Calculations on Ag2ZnSnSe3S (Cm) with r2SCAN yield a softest optical mode frequency at q = 0 (negative if unstable) of 34.54 cm^-1.

Calculations on KCuS (Pnma) with HSE06 (remark: without LO-TO splitting) yield a highest phonon wavenumber at q = 0 (without LO–TO splitting) of 412 cm^-1.

Calculations on Lu2Hf2O5Se2 (I4/mmm) with vdW-DF-C09 yield an electron band mass of 0.61 mₑ.

When MoP (P-6m2) is measured, the volume is 14.35 Å³/atom (diffraction). Calculations on WC-type molybdenum phosphide with MS1 yield a cell volume per atom of 14.3 Å³/atom.

With r2SCAN, we obtain for Mg3Sc3Au2 (P-62m) a mass per unit volume of 5.822 g/cm3, a ⟨dNN⟩ of 2.900 angstrom, a cell length a of 7.594 angstrom, a c-axis lattice parameter of 3.436 angstrom and an Au-site bond length averaged over the 11 nearest neighbours of 2.992 angstrom.

Calculations on Ag2LiSbTe4 (I-42m) with PBEsol yield a G_Hill of 8.42 GPa, a VRH-averaged elastic modulus E of 23.24 GPa, an elastic modulus C11 of 37.68 GPa, an elastic modulus C12 of 27.78 GPa, an elastic modulus C13 of 29.71 GPa and an elastic modulus C33 of 42.58 GPa.

Calculations on RbScGeCl6 (P312) (-2.25% biaxial strain in the (10-10) plane) with GAM yield a cell volume per atom of 31.3 Å³/atom.

Calculations on Sr2Ag3Al (Cm) with r2SCAN+SOC yield a cell volume per atom of 25.3 Å³/atom.

Calculations on RbKSc2S4 (P-6m2) with WC yield a theoretical energy band gap of 1.66 eV.

With r2SCAN, we obtain for TiIrGe (F-43m) an E_f of -0.73 eV per atom.

With LDA, we obtain for Au2SnSb (R-3m) a D(E) averaged from about 0.2 eV below to about 0.2 eV above EF of 0.419 states/eV per atom and an average band velocity magnitude at EF of 10.08 10⁵ m/s.

Calculations on Ta3As5 (Cmcm) with PBEsol yield a cell volume per atom of 18.5 Å³/atom.

Calculations on ScGaAlN3 (Imm2) with PBEsol yield an εs of 50.5.

With PBEsol+DMFT, we obtain for MoSnSSe3 (P3m1) a theoretical energy band gap of 0.00 eV.

Calculations on In2GaAlP4 (Pm) (-3% uniaxial strain along [010]) with PBEsol yield an energy difference ΔE with respect to the unstrained lattice of 6.944 meV atom⁻¹ and a uniaxial stress σ (positive in tension) of -3.291 GPa.

Calculations on Pt3Au2 (P-3m1) (+3% biaxial strain in the (11-20) plane) with LDA (VWN) yield a theoretical energy band gap of 0.00 eV.

Calculations on BiSbAlS4Cl (Cm) with rVV10 yield an E_f of -0.81 eV per atom.

Calculations on CsAlSeS (Ama2) (-0.5% uniaxial strain along [001]) with HSE06 yield a cell volume per atom of 37.0 Å³/atom.

Calculations on GaAl2As2Sb (Imm2) (+3.6% biaxial strain in the (010) plane, other dimensions held) with r2SCAN yield a ⟨dNN⟩ of 2.536 angstrom, a shortest Al–X distance (X in the first shell) of 2.506 angstrom and a longest Al–neighbour distance in the first coordination sphere of 2.708 angstrom.

With r2SCAN, we obtain for CoPdAgIn (Pmmm) (+1.5% shear strain between [001] and [010]) a magnetic moment per atom of 0.44 μ_B/atom.

Calculations on KAsF4 (C2) (+0.75% biaxial strain in the (001) plane) with r2SCAN yield a unit-cell parameter b of 4.577 angstrom, a c-axis lattice parameter of 6.080 angstrom, a mass per unit volume of 3.068 g/cm3, a ⟨dNN⟩ of 1.982 angstrom, a longest As–neighbour distance in the first coordination sphere of 1.929 angstrom and a (001) out-of-plane strain of -0.823 %.

With HSE06+D3, we obtain for C2INO (P-1) a theoretical minimum vertical band gap of 3.539 eV.

Calculations on LaSn (Cmcm) with r2SCAN yield a softest optical mode frequency at q = 0 (negative if unstable) of 72.86 cm^-1.

With WC, we obtain for MgLu2HfO6 (R-3) a harmonic average of the effective mass of holes over crystal directions of 3.123 mₑ.

Calculations on PbSiTe3 (P-31m) with HSE06 (remark: doubtful: it includes the strain energy of another functional's geometry) yield an E_f of -0.18 eV per atom.

Experimentally, unstrained MgSiO3 (R-3) has a highest zone-centre phonon of 802 cm⁻¹ (powder, 293 K, Raman spectroscopy). With HSE06, we obtain for magnesium metasilicate post-perovskite (+2.25% shear strain between [010] and [100]) (remark: without LO-TO splitting) a highest phonon wavenumber at q = 0 (without LO–TO splitting) of 838 cm^-1.

Calculations on Mg2Al2S3Te2 (P-3m1) (at 4.5 GPa) with LDA (remark: without LO-TO splitting) yield a highest phonon wavenumber at q = 0 (without LO–TO splitting) of 593 cm^-1.

With GAM, we obtain for TaCoSi (F-43m) a cell volume per atom of 14.4 Å³/atom.

With r2SCAN, we obtain for TiRuRhGe (F-43m) (remark: without LO-TO splitting) a highest phonon wavenumber at q = 0 (without LO–TO splitting) of 233 cm^-1.

Calculations on Rb4ZnSb2 (R-3m) with r2SCAN (remark: without LO-TO splitting) yield a highest phonon wavenumber at q = 0 (without LO–TO splitting) of 282 cm^-1.

With PBEsol+DMFT, we obtain for 3R-MoS2 (R3m) (+2% uniaxial strain along [1-100]) a largest lasting magnetic moment of any d shell in the paramagnetic regime of 0.015 μB and a maximum equal-time d-shell moment of 1.722 μB.

Calculations on B2Cl3I3 (P-6) with r2SCAN+D3(BJ) yield an electron band mass of 1.94 mₑ.